First-principles data

MoCr2Li3O6 (space group C2/m) | optB86b-vdW (remark: doubtful) | net moment: 0.25 μB per atom
GaFeMn2 (space group F-43m), -2% biaxial strain parallel to (001) | revTPSS | net moment: 1.64 μB per atom [observed: unstrained GaFeMn2 (tetragonal Heusler (D0_22-type), I4/mmm): saturation moment per atom = 0.1775 μB (5 K, magnetometry)]
FeInCaF6 (space group P312) | DFT-r2SCAN | net moment: 0.56 μB per atom
VZrN2 (space group Pmma), lattice parameters set to ZrTiN2 values | WC | net moment: 0.17 μB per atom
In2Mn3VC2 (space group P3m1) | DFT-PBEsol | net moment: 0.67 μB per atom
D03 GaFe3, pressurized to 4 GPa | DFT-PBEsol | net moment: 1.47 μB per atom
WMnBaO6 (space group P312) | DFT-r2SCAN | net moment: 0.33 μB per atom
MnCoZn4 (space group P4/mmm), -3% uniaxial strain along [100], other dimensions held | DFT-PBEsol | net moment: 0.41 μB per atom
Au4Mn (space group I4/m) | LDA (VWN) | net moment: 0.82 μB per atom [observed: saturation moment per atom = 0.83 μB (Ni4Mo type, 0 K, ordered state)]
CuSiO3 (space group R-3) | PBEsol+SOC | net moment: 0.20 μB per atom
GdFe2 (space group F-43m) | PBEsol+U | net moment: 1.00 μB per atom [observed: GdFe2 (C15, Fd-3m): saturation moment per atom = 1.12 μB]
MoKCs2Cl6 (space group Fm-3m) | DD-r2SCANH | net moment: 0.30 μB per atom
CoBa2O3 (space group Immm) | DFT (LDA) | net moment: 0.25 μB per atom
ordered LaCoGe0.5Si0.5 (space group P4mm) | DFT (LDA) | net moment: 0.12 μB per atom
BaErB2O6 (space group R-3) | OFR2 | net moment: 0.40 μB per atom
β-Co2As2O7 (space group C2/m) | DFT-r2SCAN | net moment: 0.55 μB per atom
NiFe2Nb (space group P4/mmm), pressurized to 2.5 GPa | DFT-PBEsol | net moment: 0.64 μB per atom
Pt3Co (space group R-3m) | DFT-PBEsol | net moment: 0.70 μB per atom [observed: Co0.25Pt0.75 (Pm-3m): saturation moment per atom = 0.7 μB]
FeIrSrB2 (space group I-4m2) | HISS | net moment: 0.60 μB per atom
CuAu-I-type PdMn, uniaxial strain ε = -1.5% along [110] | DFT-PBEsol | net moment: 0.00 μB per atom
NiPd2Ta (space group P4/mmm), -3.6% biaxial strain parallel to (001) | WC | net moment: 0.00 μB per atom
AlFe3 (space group Fm-3m), +3.6% biaxial strain parallel to (111) | DFT-r2SCAN | net moment: 1.91 μB per atom [observed: unstrained AlFe3 (Fm-3m): saturation moment per atom = 1.3 μB]
FeCaO4 (space group I-4), lattice parameters set to CaRuO4 values | r2SCAN+rVV10 | net moment: 0.00 μB per atom
Mn6SSe2Te3 (space group Pm), lattice parameters set to Mg6SSe2Te3 values | AM05 | net moment: 2.49 μB per atom
SnCuF6 (space group P-1) | DFT-r2SCAN | net moment: 0.12 μB per atom
Ni3Ir2Co4 (space group C2/m) | DFT-HSE06 (remark: doubtful: the cell isn't fully relaxed) | net moment: 1.47 μB per atom
Al2NiCo5 (space group I4/mmm) | r2SCAN+rVV10 | net moment: 0.93 μB per atom
Bi2Mn2Sr (space group P-3m1), lattice parameters set to CaMn2Bi2 values | r2SCAN+SOC | net moment: 1.96 μB per atom
SnFeSi (space group I4/mmm) | AM05 | net moment: 0.10 μB per atom
SnFeCd (space group P4/nmm) | DFT-HSE06 | net moment: 0.00 μB per atom
Ti4NbCo (space group P4/mmm), +2.25% shear strain between [001] and [100] | DFT-HSE06 | net moment: 0.17 μB per atom
CoRhYP2 (space group I-4m2), lattice parameters set to CaRhCoP2 values | PBEsol+SOC | net moment: 0.20 μB per atom